DFT results

DFT-LDA gives BN in F-43m (remark: doubtful: it includes the strain energy of another functional's geometry) a formation enthalpy of -1.83 eV per atom. As measured, BN (F-43m) has a formation enthalpy of -266.9 kJ/mol, or -1.383 eV/atom (powder, 298.15 K, fluorine bomb calorimetry).
PBE+U gives LiCr4Mn3O12 in Im-3 a formation enthalpy of -2.10 eV per atom.